Q: What does DFT-PBEsol give for Ca2TiSnO6 (P4/mmm, no. 123)?
A: The formation energy is -2.66 eV per atom.

Task: estimate the HSE06@PBE result for LuTlTe2 (I4/mcm, no. 140).
Answer: computed band gap 1.32 eV

Q: What does DFT-PBEsol give for YInF6 (P4/mmm)?
A: The elastic constant C33 is 216.8 GPa, the elastic constant C44 is 11.01 GPa and the Poisson's ratio (Hill average) is 0.329.

Task: estimate the TPSS result for Hf2ZrTiSi4 (Pm, no. 6) ((010) biaxial strain, ε = -0.8%).
Answer: density of states within about 0.2 eV of the Fermi level 0.247 states/eV per atom

Task: estimate the DFT-PBEsol result for AgAl (P-6m2, no. 187) ((0001) biaxial strain, ε = +1.6%).
Answer: density of states within about 0.2 eV of the Fermi level 0.251 states/eV per atom, mean Fermi velocity 9.665 10⁵ m/s, energy relative to the unstrained cell 4.766 meV/atom and mean in-plane stress, positive in tension 2.775 GPa

Q: What does DFT-PBEsol give for TiWO5 (Pmn21, no. 31) ([100]–[001] shear strain: +1.2%)?
A: The mean distance to the nearest neighbour is 1.809 Å, the shortest distance from Ti to its first shell of neighbours is 1.697 Å and the longest distance from Ti to its first shell of neighbours is 1.697 Å.

Q: What does DFT-r2SCAN give for Al2O3 (R3m, no. 160)?
A: The computed smallest direct gap is 4.835 eV.
When Al2O3 (sapphire, R-3c) is measured, the band gap is 8.86 eV (perpendicular orientation).

Q: What does DFT-r2SCAN give for In2GaAlO6 (Cm, no. 8) ([010] axis strained uniaxially by -3%)?
A: The hole mass (harmonic mean over directions) is 2.485 m_e.

Task: estimate the DFT-r2SCAN result for In2AsSb (P-4m2).
Answer: formation energy -0.29 eV per atom

Task: estimate the PBE+U result for Mn4In3Al2O14 (P321, no. 150).
Answer: lattice constant a 7.854 Å and lattice constant c 5.093 Å

Q: What does DFT-PBEsol give for HgZnO2 (P3m1, no. 156)?
A: The formation energy is -0.79 eV per atom.

Q: What does MACE-MPA-0 (machine-learned potential) give for Ta6MnCoC8 (C2/m)?
A: The shear modulus (Hill average) is 126.3 GPa and the Young's modulus (Hill average) is 337.6 GPa.

Q: What does WC give for MnFeCo3Pt3 (P4mm) (on the lattice of MnFeCo3Ni3)?
A: The net magnetic moment is 1.16 μB per atom.

Task: estimate the DFT-PBE result for ScAlBN3 (P3m1, no. 156).
Answer: computed band gap 2.68 eV

Task: estimate the DFT-PBE result for Pb2HfZrO6 (P4/mmm) (remark: doubtful).
Answer: mean electron effective mass 0.26 electron masses

Q: What does SCAN give for M-YTaO4 (C2/c, no. 15) (remark: doubtful: it includes the strain energy of another functional's geometry)?
A: The formation energy is -3.61 eV per atom.
Measurements on it find a formation enthalpy of -2067 kJ/mol (powder, 298 K, oxide melt solution calorimetry).

Q: What does rev-vdW-DF2 give for WMoTe4 (P-6m2)?
A: The elastic constant C33 is 46.75 GPa, the elastic constant C44 is 20.83 GPa and the Poisson's ratio (Hill average) is 0.185.

Q: What does SevenNet-l3i5+D3(BJ) (machine-learned potential) give for SnPt2S6 (P-31m, no. 162)?
A: The elastic constant C44 is 10.89 GPa and the Poisson's ratio (Hill average) is 0.289.

Task: estimate the DFT-PBEsol result for Ga3AlSb4 (Pm).
Answer: energy relative to the Cm order with 42% unlike pairs 0.114 meV/atom

Q: What does DFT-PBE give for CdMg3O4 (Cm, no. 8)?
A: The volume is 13.3 Å³ per atom.

Q: What does DFT-r2SCAN give for Cs2Sn2Cl3Br3 (Pmmm, no. 47)?
A: The computed band gap is 0.79 eV.
In the lab, CsSnCl1.5Br1.5 (alloy, Pm-3m) shows a band gap of 2.26 eV (diffuse reflectance).

Q: What does HSE06@PBE give for GaS (P63mc, no. 186)?
A: The computed band gap is 2.23 eV.
Measurements on GaS (phase not stated) find a band gap of 2.5 eV (indirect, bulk).

Task: estimate the GW (G₀W₀@PBE) result for Mg3SSe2 (P3m1, no. 156) ([11-20] axis strained uniaxially by -1%).
Answer: computed band gap 3.85 eV

Task: estimate the DFT-PBEsol result for CuLaNb2O7 (I-4m2, no. 119) (remark: doubtful).
Answer: density of states within about 0.4 eV of the Fermi level 0.178 states/eV per atom

Q: What does PET-MAD-S 1.6 (machine-learned potential) give for Zr3TiN2 (Imma) (Ima2 order)?
A: The highest zone-centre vibration of the computed cell is 579.2 cm⁻¹ and the energy relative to the Amm2 order is 5.051 meV/atom.

Q: What does DFT-r2SCAN give for CuFeNbO4 (P4322)?
A: The net magnetic moment is 0.28 μB per atom.

Task: estimate the MACE-MPA-0 (machine-learned potential) result for La5LuO9 (Cm, no. 8).
Answer: volume 16.3 Å³ per atom

Q: What does SevenNet-l3i5 (machine-learned potential) give for Ru2Cu3Al5 (P4/mmm)?
A: The bulk modulus is 142 GPa.

Q: What does DFT-PBEsol give for SnGeP2 (I-42d, no. 122)?
A: The formation energy is 0.13 eV per atom.

Task: estimate the r2SCAN+SOC result for L12 ScAl3 (Pm-3m).
Answer: density of states within about 0.2 eV of the Fermi level 0.302 states/eV per atom, mean Fermi velocity 7.856 10⁵ m/s, shear modulus (Hill average) 77.82 GPa, Young's modulus (Hill average) 183.0 GPa, elastic constant C11 193.2 GPa and elastic constant C12 44.35 GPa
As measured, it has a shear modulus of 68 GPa and a Young's modulus of 166 GPa (L1_2, 298 K).

Task: estimate the DFT-PBE result for Li16Nb2N8O (R-3, no. 148) (+1.6% biaxial strain in (0001), no Poisson relaxation) (remark: doubtful).
Answer: hole mass (harmonic mean over directions) 2.901 m_e

Q: What does DFT-PBEsol give for SiO2 (Ima2, no. 46) ((100) biaxial strain, ε = +0.75%)?
A: The volume is 18.2 Å³ per atom.
In the lab, unstrained SiO2 (P3121) shows a volume of 12.62 Å³/atom (diffraction).